Computed values

1. Al3P2Sb [P3m1], -2.4% strain applied along the [11-20] axis: r2SCAN (remark: without LO-TO splitting) highest Γ-point phonon frequency 445 cm-1
2. Ga6PAs2Sb3 [P3m1]: PBEsol (remark: without LO-TO splitting) highest Γ-point phonon frequency 344 cm-1
3. NaLi2Ta3O6 [Cm]: PET-OMAD-S (machine-learned potential) Voigt–Reuss–Hill shear modulus 86.80 GPa, Hill-averaged Young's modulus 218.7 GPa, Poisson's ratio from the Hill-averaged bulk and shear moduli 0.260, longitudinal sound velocity v_l (polycrystalline) 5.369 km/s, transverse acoustic velocity v_T in polycrystalline form 3.059 km/s, elastic-constant Debye temperature T_D 468.6 K
4. ordered SrSe0.5Te0.5 [R3m]: PBEsol on HSE06 bands with spin–orbit coupling direction-averaged μ_e at room temperature 33.09 cm²/(V s), electron mobility perpendicular to the c axis at room temperature 37.01 cm²/(V s), electron mobility parallel to c at room temperature 25.27 cm²/(V s)
5. MgOsO4 [P2/c]: optB86b-vdW calculated band gap 0.00 eV
6. VTi3C4 [Cmmm]: HSE06 ΔH_f -0.92 eV/atom
7. BaZn3Al4 [P4/mmm]: r2SCAN resistivity ρ at 300 K 13.0 μΩ cm
8. Sr2TlInCl6 [R3]: GW (G₀W₀@PBE) calculated band gap 5.72 eV
9. LaTiBiO6 [P312]: r2SCAN+rVV10 electron effective mass 0.63 m0
10. cubic zinc(II) sulfide: LDA volume 18.7 Å^3/atom [observed: volume 19.09 Å³/atom (diffraction)]
11. ZnIn4As4S [R3m]: PET-OMat-S (machine-learned potential) Voigt–Reuss–Hill shear modulus 24.98 GPa, Hill-averaged Young's modulus 64.11 GPa, C11 85.73 GPa, C12 33.13 GPa, C13 26.95 GPa, C33 98.13 GPa
12. Sr3SSe2 [P-3m1]: PBE0 calculated band gap 3.74 eV
13. MgLa2HfO6 [R-3]: r2SCAN+D3(BJ)-ATM volume 13.0 Å^3/atom
14. BeHgMg2Se4 [R3m]: GW (G₀W₀@r2SCAN) calculated min. direct gap 1.863 eV
15. Sr2AsCl [R-3m], (0001)-plane biaxial strain: +3%: PBEsol (remark: without LO-TO splitting) highest Γ-point phonon frequency 153 cm-1
16. GaAl3N3As [P3m1]: LAK calculated band gap 0.00 eV
17. cinnabar-type mercury oxide: LDA calculated band gap 1.38 eV [observed: HgO (Pnma): band gap 2.15 eV (300 K)]
18. ScPt2Si2 [I4/mmm]: SevenNet-l3i5 (machine-learned potential) (remark: doubtful: the cell is unstable against strain in DFT) C11 125.7 GPa, C12 145.0 GPa, C13 141.1 GPa, C33 245.5 GPa, C44 19.54 GPa
19. K2TlVSe4 [I-42m], at 1.5 GPa: AM05 calculated band gap 1.17 eV
20. C2HgN2 [I-42d], at 0.5 GPa: rVV10 volume 19.5 Å^3/atom [observed: C2HgN2 (I-42d) at ambient pressure: volume 20.64 Å³/atom (diffraction)]
21. GaAlPSb [R3m]: HSE06 electron effective mass 0.31 m0
22. BaLuO2Cl [P4mm]: PBEsol Voigt–Reuss–Hill shear modulus 22.07 GPa, Hill-averaged Young's modulus 58.04 GPa, C11 106.6 GPa, C12 55.52 GPa, C13 38.28 GPa
23. BaLuTe2 [P4/mmm], same cell size and shape as BaLaTe2: r2SCAN average DOS within approximately ±0.2 eV of the Fermi level 0.594 states/eV per atom, mean Fermi velocity ⟨v_F⟩ 5.340 10⁵ m/s, intraband plasma frequency ω_p (isotropic average) 3.667 eV, Drude ħω_p (ab-plane component) 3.696 eV, ħω_p,c 3.607 eV, directionally averaged resistivity–mean free path product 21.72 10⁻¹⁶ Ω m²
24. Y2SiSe [P4/mmm]: PBEsol lowest zone-center optical phonon frequency (negative if imaginary) 98.86 cm-1, phonon contribution to the basal-plane electrical resistivity at room temperature 18.35 μΩ cm, c-axis resistivity due to electron-phonon scattering at room temperature 17.31 μΩ cm, λ_ep 0.143, mean free path of electrons at room temperature 19.60 nm